Computed values

optB86b-vdW gives SmCrO3 [Pnma] a volume of 11 Å3/atom. Measurements on SmCrO3 (Pm-3m) find a volume of 11.50 Å³/atom (diffraction).
DFT-PBEsol predicts that trirutile-type NiTa2O6 has a volume of 11 Å3/atom. Measurements on it find a volume of 11.33 Å³/atom (diffraction).
HSE06+D3 predicts that KOH [P2_1/c] has a volume of 13 Å3/atom. In experiments on it, the volume is 14.04 Å³/atom (diffraction).
optB88-vdW predicts that NbI5 [P-1] has a volume of 39 Å3/atom. Measurements on it find a volume of 37.95 Å³/atom (diffraction).
r²SCAN0 predicts that rock-salt BaO [Fm-3m] has a volume of 21 Å3/atom.
BLYP gives Ag2WO4 [Pnn2] a volume of 16 Å3/atom.
DFT-PBEsol gives half-Heusler TiNiSb a volume of 17 Å3/atom. Measurements on it find a volume of 16.87 Å³/atom (diffraction).
r²SCAN+D3 gives LBO (LiB3O5) [Pna21] a volume of 9 Å3/atom. As measured, it has a volume of 8.97 Å³/atom (248 K, diffraction).